First-principles data

1. InGaSb2 in P3m1, -1.2% biaxial strain in the (10-10) plane: DFT (LDA) calculated bandgap energy 0.00 eV; vs expt.: unstrained Ga0.5In0.5Sb (alloy, F-43m): band gap = 0.34 eV
2. alpha-cristobalite silica in P4<sub>1</sub>2<sub>1</sub>2, no. 92: DFT-PBE (remark: without LO-TO splitting) top zone-centre optical mode 1129 1/cm; vs expt.: highest zone-centre phonon = 1196 cm⁻¹ (powder, infrared spectroscopy)
3. rock-salt lead selenide, -1% biaxial strain parallel to (111): GFN1-xTB (tight binding) mean atomic volume 25.8 Å^3/atom; vs expt.: unstrained PbSe (Fm-3m): volume = 28.45 Å³/atom (120 K, diffraction)
4. ε-FeSi in P213: MACE-MPA-0 (machine-learned potential) mean atomic volume 10.7 Å^3/atom